Ta3Si [No. 82] by HSE06 → density of states N(E) averaged over approximately EF ± 0.4 eV 0.458 states/eV per atom
ordered NbZrSe3.5Te0.5 [No. 6] by vdW-DF2 → density of states N(E) averaged over approximately EF ± 0.4 eV 0.512 states/eV per atom
IrPd2 [Pnma] by r2SCAN → density of states N(E) averaged over approximately EF ± 0.4 eV 1.383 states/eV per atom
Pt3Fe8Mn [No. 47] by PBEsol (remark: not the ground state) → density of states N(E) averaged over approximately EF ± 0.4 eV 1.364 states/eV per atom, spin polarization P close to the Fermi level -13.66 %, largest atomic spin magnetic moment 2.635 μB
ordered NbS0.5Se0.5Te [No. 156], ordered P3m1 structure with 10% unlike-atom pairs by r2SCAN → density of states N(E) averaged over approximately EF ± 0.4 eV 0.679 states/eV per atom
Cs3NaO8 [C2/m] by PBEsol → density of states N(E) averaged over approximately EF ± 0.4 eV 1.270 states/eV per atom, shear modulus (VRH average) 6.53 GPa, Young's modulus (Voigt–Reuss–Hill average) 17.97 GPa, Poisson's ratio (Voigt–Reuss–Hill average) 0.375, longitudinal wave velocity of the polycrystalline aggregate 2.916 km/s, transverse acoustic velocity vT in polycrystalline form 1.303 km/s
ordered MoReS2.5Te1.5 [No. 156] by r2SCAN → density of states N(E) averaged over approximately EF ± 0.4 eV 0.411 states/eV per atom
V2WO6 [No. 136], ε = +1.5% along [100], all other strain components zero by r2SCAN → density of states N(E) averaged over approximately EF ± 0.4 eV 0.359 states/eV per atom, spin polarization P close to the Fermi level 99.35 %, largest atomic spin magnetic moment 1.583 μB, strain energy per atom 2.259 meV per atom, axial stress under uniaxial loading (tensile positive) 4.510 GPa; vs experimental value: unstrained V2WO6 (P42/mnm): ordered moment = 0.9 μB (for V, neutron powder diffraction)
Mo2TaZrS8 [No. 25], +2% equibiaxial strain in (010), other strain components zero by HSE06 → density of states N(E) averaged over approximately EF ± 0.4 eV 0.269 states/eV per atom
AlP2N3 [P-3m1] by LDA → density of states N(E) averaged over approximately EF ± 0.4 eV 0.185 states/eV per atom
Hf6NO [P-3], +2% biaxial strain in the (0001) plane, other dimensions held by PBEsol → density of states N(E) averaged over approximately EF ± 0.4 eV 0.572 states/eV per atom, strain energy per atom 15.07 meV per atom, average in-plane stress (tensile positive) 6.810 GPa
Al12W2NbTi [No. 47], [100] axis strained uniaxially by +0.5% by r2SCAN → density of states N(E) averaged over approximately EF ± 0.4 eV 0.313 states/eV per atom, strain energy per atom 0.233 meV per atom, axial stress under uniaxial loading (tensile positive) 0.899 GPa
TaO [No. 119] by BEEF-vdW → density of states N(E) averaged over approximately EF ± 0.4 eV 0.656 states/eV per atom
Al8Ru2Ni3Rh3 [No. 123], +1% (001) biaxial strain by HSE06 → density of states N(E) averaged over approximately EF ± 0.4 eV 0.245 states/eV per atom, strain energy per atom 2.883 meV per atom, average in-plane stress (tensile positive) 3.608 GPa
NbCr2TiO8 [No. 21] by AM05 → density of states N(E) averaged over approximately EF ± 0.4 eV 0.312 states/eV per atom, spin polarization P close to the Fermi level 98.65 %, largest atomic spin magnetic moment 2.347 μB
Sn2In3PdAg2Cu4 [No. 6], ε = +3% along [001], all other strain components zero by PBEsol → density of states N(E) averaged over approximately EF ± 0.4 eV 0.364 states/eV per atom, axial stress under uniaxial loading (tensile positive) 2.946 GPa
C4N5S3 [No. 2], at 3 GPa by LDA → density of states N(E) averaged over approximately EF ± 0.4 eV 0.157 states/eV per atom
Bi3La6PTe2 [No. 12] by HSE06 → density of states N(E) averaged over approximately EF ± 0.4 eV 0.299 states/eV per atom
Ru3Ti4 [No. 148] by HSE06 → density of states N(E) averaged over approximately EF ± 0.4 eV 0.541 states/eV per atom
PdRu3Sc4 [No. 139] by WC → density of states N(E) averaged over approximately EF ± 0.4 eV 0.612 states/eV per atom
Ni2MnAs [No. 123], -1.6% (001) biaxial strain by AM05+SOC → density of states N(E) averaged over approximately EF ± 0.4 eV 0.604 states/eV per atom, largest atomic spin magnetic moment 2.750 μB, highest atom-resolved orbital moment mL in absolute value 0.021 μB
ReTiSe4 [No. 164] by LDA → density of states N(E) averaged over approximately EF ± 0.4 eV 0.673 states/eV per atom
Sn7Nb10 [No. 162], using the Nb10Pb7 cell parameters by HSE06 → density of states N(E) averaged over approximately EF ± 0.4 eV 0.459 states/eV per atom
Ti2MoNbO8 [No. 21], -3% (001) biaxial strain by r2SCAN (remark: doubtful: the average over energy may be far from the value at the Fermi level itself, and can even change the other way) → density of states N(E) averaged over approximately EF ± 0.4 eV 0.229 states/eV per atom
Nb4Co3Ni3Al2 [Pm] by AM05 → density of states N(E) averaged over approximately EF ± 0.4 eV 1.206 states/eV per atom
o-Ni4B3, at 9 GPa by SCAN → density of states N(E) averaged over approximately EF ± 0.4 eV 0.317 states/eV per atom
AgAu5In4Sb4 [P-1], +1% biaxial strain in the (100) plane by mBEEF → density of states N(E) averaged over approximately EF ± 0.4 eV 0.377 states/eV per atom
ordered Al0.5In0.5Bi2Se4 [No. 10], [100] axis strained uniaxially by +1% by PBEsol+D3(BJ) → density of states N(E) averaged over approximately EF ± 0.4 eV 0.377 states/eV per atom
NiSe2 [No. 61] by HSE06 → density of states N(E) averaged over approximately EF ± 0.4 eV 0.507 states/eV per atom
TiWSi2C4 [No. 156], ordered P3m1 structure with 20% unlike-atom pairs by rSCAN (remark: doubtful: the average over energy may be far from the value at the Fermi level itself, and can even change the other way) → density of states N(E) averaged over approximately EF ± 0.4 eV 0.270 states/eV per atom
ordered Ta0.25Nb0.75Ni2Cu [No. 42], at 10 GPa by r2SCAN → density of states N(E) averaged over approximately EF ± 0.4 eV 0.556 states/eV per atom
Zn2Cd4S3Se3 [No. 12] by r2SCAN → density of states N(E) averaged over approximately EF ± 0.4 eV 0.105 states/eV per atom